* Mo₆SnAs (Pm3̄): PET-OMAD-S (machine-learned potential) (remark: without LO-TO splitting) highest zone-center phonon 259 cm⁻¹
* HfZrO₄ (P2₁): HSE06@PBE calculated band gap 5.64 eV
* HfZr₃O₈ (R3̄m): PBEsol formation energy -3.52 eV per atom
* Fe₂Pt₃Pd₃ (P4mm): PBE (remark: doubtful: it includes the strain energy of another functional's geometry) formation energy -0.16 eV per atom
* Ti₂VMn₂Zn₃ (Amm2): PBEsol (remark: doubtful) density of states within about 0.2 eV of the Fermi level 0.763 states/eV per atom, spin polarisation near the Fermi level 16.22 %, largest spin moment on one atom 2.187 μB
* V₃O₄ (Fd3̄m): HSE06 calculated band gap 0.00 eV
* Au₃Pb (Pmmn): PBEsol lowest optical phonon at the zone centre (negative if imaginary) 21.66 cm⁻¹
* Ta₂NbCrN₄ (P3m1), (112̄0)-plane biaxial strain: -2.25%: PBE lattice constant a 3.120 Å, lattice constant c 11.34 Å, density 9.542 g/cm³, mean distance to the nearest neighbour 1.939 Å, shortest distance from Cr to its first shell of neighbours 1.853 Å, longest distance from Cr to its first shell of neighbours 1.934 Å
* InPS₄ (I4̄): PBE lattice constant a 5.861 Å, lattice constant c 9.145 Å, density 2.897 g/cm³, mean distance to the nearest neighbour 2.141 Å; vs lab value: a = 5.6 Å (tetragonal), density = 3.177 g/cm³ (tetragonal, calculated from X-ray cell)
* TiIrSi₂ (P2₁/m), uniaxially strained by +1.5% along [001]: PBEsol longest distance from Ti to its first shell of neighbours 2.657 Å, mean transverse strain -0.510 %
* Mg₅ZnO₆ (Cmmm), at a pressure of 12 GPa: PBEsol+D3(BJ) volume 8.7 Å³ per atom
* Pb₅CdS₄Se₂ (Amm2): rev-vdW-DF2 calculated band gap 0.00 eV
* HfTiSi₂ (Pmc2₁), +2% (001) biaxial strain, out-of-plane dimension fixed: PBE mean distance to the nearest neighbour 2.578 Å, shortest distance from Ti to its first shell of neighbours 2.681 Å, longest distance from Ti to its first shell of neighbours 2.835 Å
* Hf₂ZrGeO₈ (Pm): PBEsol mean distance from the Ge site to its 7 nearest neighbours 2.099 Å
* CaSrSn₂O₆ (P4/mmm): rigid-ion Morse (force field) volume 13.2 Å³ per atom
* CrSiTe₃, atomically thin sheet: LDA ionization energy 5.19 eV
* rhombohedral KNbO3 (R3m): HSE06@PBE calculated band gap 4.29 eV
* TaWMo₂P₄ (Pmm2), (001)-plane biaxial strain: -1.6%: RPBE volume 14.9 Å³ per atom
* Ti₃W₃Ir₂ (Pmm2), (001)-plane biaxial strain: -2.4%: r2SCAN lattice constant a 4.818 Å, lattice constant b 4.920 Å, lattice constant c 5.049 Å, density 14.98 g/cm³, mean distance to the nearest neighbour 2.520 Å, shortest distance from Ti to its first shell of neighbours 2.400 Å
* Co₂HfSi₂ (I4/mmm), (001)-plane biaxial strain: -1.2%: PBEsol density of states within about 0.2 eV of the Fermi level 0.450 states/eV per atom, mean in-plane stress, positive in tension -4.700 GPa
* Zn₂SSe (P4̄m2): r²SCAN+D3(BJ) elastic constant C33 101.6 GPa, elastic constant C44 46.59 GPa, Poisson's ratio (Hill average) 0.306, longitudinal speed of sound in a polycrystal 4.970 km/s, transverse speed of sound in a polycrystal 2.627 km/s, elastic Debye temperature 318.7 K
* LaAgOS (P3m1): PBE volume 22.5 Å³ per atom; vs lab value: LaAgOS (P4/nmm): volume = 18.53 Å³/atom (diffraction)
* FeCoNi (Imm2), +3% biaxial strain in the (001) plane: PBEsol magnetic moment 1.65 μB per atom; vs lab value: unstrained Fe0.333Co0.333Ni0.333 (alloy, Fm-3m): saturation moment per atom = 1.702 μB (5 K, SQUID magnetometry)
* WMoSe4 (P-6m2): rev-vdW-DF2 volume 20.6 Å³ per atom